First-principles data

At the PBE0@PBE level, hexagonal CdTe shows a calculated electronic band gap of 1.99 eV. Measurements on CdTe (P63mc) find a band gap of 1.47 eV (film, UV-Vis absorption).
At the r²SCAN level, HfZr₂TiN₄ (space group Pmm2) (+1.5% biaxial strain parallel to (001)) shows a calculated electronic band gap of 0.00 eV.
According to r²SCAN, NbCo₂Al (space group P4/mmm) has a volume of 13.2 Å³ per atom.
At the PET-OMAD-S (machine-learned potential) level, SnWO₅ (space group Pmc2₁) shows a min. optical phonon freq. at Γ (imag. as negative) of 54.81 cm^-1.
At the GGA-PBEsol level, WMoN₂ (space group Imm2) (+1.6% biaxial strain parallel to (010)) shows a density of states N(E) averaged over approximately E_F ± 0.2 eV of 0.418 states/eV per atom, a strain energy per atom of 10.86 meV atom⁻¹ and an average in-plane normal stress (+ tensile, − compressive) of 10.84 GPa.
According to MACE-MPA-0 (machine-learned potential), HfZr2TiO8 (space group P2/m) has a volume of 10.8 Å³ per atom.
According to GGA-PBE, Sc₃Ni₂₀B₆ (space group Fm3̄m) has a volume of 10.3 Å³ per atom.
According to MACE-MPA-0+D3(BJ) (machine-learned potential), Mg7ZnO8 (space group P2/m) (+3% biaxial strain in the (010) plane) has a volume of 9.8 Å³ per atom.